We ran r2SCAN on InAl3AsBi3 (R3m, #160) and found that its volume is 31.2 Å³/atom.
Experiment gives Cu3PS4 (Pmn21) a volume of 17.52 Å³/atom (diffraction). When enargite-type copper thiophosphate is calculated with LDA, the volume is 16.4 Å³/atom.
When MgHfIrZn (F-43m, #216) (lattice fixed to that of MgTiIrZn) is calculated with HSE06, the density of states within about 0.2 eV of the Fermi level is 0.438 states/eV per atom and the mean Fermi velocity is 5.839 10⁵ m/s.
We ran PBEsol on Pd3S2 (R32, #155) and found that its density of states within about 0.2 eV of the Fermi level is 0.343 states/eV per atom, its Drude plasma energy (mean over directions) is 3.156 eV, its Drude plasma energy (in the basal plane) is 3.093 eV, its Drude plasma energy (along c) is 3.277 eV, its resistivity times mean free path, ρλ (mean over directions) is 22.98 10⁻¹⁶ Ω m² and its resistivity times mean free path, ρλ (in the basal plane) is 23.41 10⁻¹⁶ Ω m².